{"formula": "CoPd2NiGe4", "sg": "Pm", "case": "+1.5% uniaxial strain along [001]", "xc": "LAK", "theoretical band-gap energy [eV]": 0.00}
{"formula": "wurtzite InP", "sg": "P63mc", "case": "+2.4% uniaxial strain along [0001]", "xc": "PW91", "theoretical band-gap energy [eV]": 0.49, "experiment": "InP (P63mc): band gap 1.42 eV (nanostructure, 300 K, photoluminescence)"}
{"formula": "β-tin(II) selenide", "case": "+1.5% biaxial strain in the (010) plane", "xc": "GW (G₀W₀@PBE)", "theoretical band-gap energy [eV]": 0.66, "experiment": "unstrained SnSe (orthorhombic distorted rocksalt): band gap 0.9 eV"}
{"formula": "monoclinic NiTi7Si8", "sg": "No. 8", "case": "at 12 GPa", "xc": "LDA", "theoretical band-gap energy [eV]": 0.00}
{"formula": "β-YDS", "sg": "No. 12", "xc": "revTPSS", "theoretical band-gap energy [eV]": 4.99}
{"formula": "L10 titanium aluminide", "case": "+2% uniaxial strain along [100]", "xc": "PBEsol", "theoretical band-gap energy [eV]": 0.00, "experiment": "unstrained TiAl (phase not stated): band gap 0 eV (metallic, no gap)"}
{"formula": "molybdenum diselenide", "case": "sheet", "xc": "HSE06@PBE", "theoretical band-gap energy [eV]": 2.06}
{"formula": "w-boron nitride", "case": "+1% biaxial strain in the (10-10) plane", "xc": "HSE06", "theoretical band-gap energy [eV]": 6.55, "experiment": "unstrained BN (hexagonal, P63/mmc): band gap 6.4 eV (approximate)"}
{"formula": "FeSi-type RuGe", "case": "+2% biaxial strain in the (111) plane, other dimensions held", "xc": "GW (G₀W₀@PBE)", "remark": "doubtful: the step to a band edge, which was taken from another method's bands, may not hold here", "theoretical band-gap energy [eV]": 0.22, "experiment": "unstrained RuGe (B20 cubic, P213): band gap 0.15 eV (ceramic, electrical resistivity)"}
{"formula": "tetragonal cadmium indium selenide", "sg": "No. 121", "case": "at 3 GPa", "xc": "B3LYP", "theoretical band-gap energy [eV]": 1.84, "experiment": "CdIn2Se4 (α, P-42m) at ambient pressure: band gap 1.48 eV (indirect, optical absorption)"}
{"formula": "monoclinic Zr3HfO8", "sg": "No. 12", "xc": "HSEsol", "theoretical band-gap energy [eV]": 5.19}
{"formula": "2H-molybdenum ditelluride", "case": "+4.5% biaxial strain in the (0001) plane, other dimensions held", "xc": "HSE06@PBE", "theoretical band-gap energy [eV]": 0.81, "experiment": "unstrained MoTe2 (P63/mmc): band gap 1.0 eV (indirect, bulk)"}
{"formula": "B6N5P", "sg": "Cm", "case": "-4.5% biaxial strain in the (001) plane, other dimensions held", "xc": "rev-vdW-DF2", "theoretical band-gap energy [eV]": 0.00}
{"formula": "CsCl-type ZnLa", "sg": "No. 221", "case": "-3% biaxial strain in the (111) plane", "xc": "PBEsol", "theoretical band-gap energy [eV]": 0.00, "experiment": "unstrained ZnLa (B2, Pm-3m): band gap 0 eV (a metal, no gap)"}
{"formula": "LaAu", "sg": "Cmcm", "case": "at 2 GPa", "xc": "PBEsol", "theoretical band-gap energy [eV]": 0.00}
{"formula": "Al8Te3Se3S2", "sg": "P3m1", "case": "on the lattice of Ga8Te3Se3S2", "xc": "HSE06@PBE", "theoretical band-gap energy [eV]": 1.35}
{"formula": "tetragonal CuRuNb2", "sg": "No. 123", "xc": "PBEsol", "theoretical band-gap energy [eV]": 0.00}
{"formula": "Pb2ZrNbO6", "sg": "P4mm", "xc": "rVV10", "theoretical band-gap energy [eV]": 0.00}
{"formula": "tetragonal Sr6N2PSb", "sg": "No. 123", "xc": "PBEsol", "theoretical band-gap energy [eV]": 0.25}
{"formula": "rock-salt BaTe", "sg": "Fm-3m", "xc": "PBE+D3(BJ)", "theoretical band-gap energy [eV]": 1.43}
{"formula": "orthorhombic In2SiO5", "sg": "No. 62", "xc": "HSE06@PBE", "theoretical band-gap energy [eV]": 3.78}
{"formula": "WMo3S3Se5", "sg": "P3m1", "case": "+2.4% biaxial strain in the (0001) plane, other dimensions held", "xc": "HSE06@PBE", "theoretical band-gap energy [eV]": 0.80}
{"formula": "WSSe", "case": "sheet", "xc": "HSE03", "theoretical band-gap energy [eV]": 2.07}
{"formula": "Fe2PtNi5", "sg": "P4/mmm", "case": "+1% uniaxial strain along [001]", "xc": "PBE", "theoretical band-gap energy [eV]": 0.00}
{"formula": "tetragonal Al2AsP", "sg": "No. 115", "xc": "PBE0@PBE", "theoretical band-gap energy [eV]": 2.50}
{"formula": "Cs2RbAsBr6", "sg": "Fm-3m", "case": "+1.5% biaxial strain in the (001) plane", "xc": "HSE06@PBE", "theoretical band-gap energy [eV]": 3.70}
{"formula": "cubic ScAgNa2F6", "sg": "No. 225", "xc": "PBEsol", "theoretical band-gap energy [eV]": 1.89}
{"formula": "monoclinic SnSi3", "sg": "No. 10", "xc": "HSE06@PBE", "theoretical band-gap energy [eV]": 0.68}
{"formula": "orthorhombic SnZnMgO4", "sg": "No. 74", "case": "at 6 GPa", "xc": "LDA", "theoretical band-gap energy [eV]": 1.59}
{"formula": "rock-salt strontium telluride", "case": "+2% uniaxial strain along [111], other dimensions held", "xc": "PBE0@PBE", "theoretical band-gap energy [eV]": 3.23, "experiment": "unstrained SrTe (Fm-3m): smallest direct gap 3.6 eV (optical spectroscopy)"}
{"formula": "MgZn5O6", "sg": "P3m1", "xc": "HSEsol", "theoretical band-gap energy [eV]": 2.67}
{"formula": "monoclinic ZrGe2Si3N8", "sg": "No. 5", "xc": "WC", "theoretical band-gap energy [eV]": 1.77}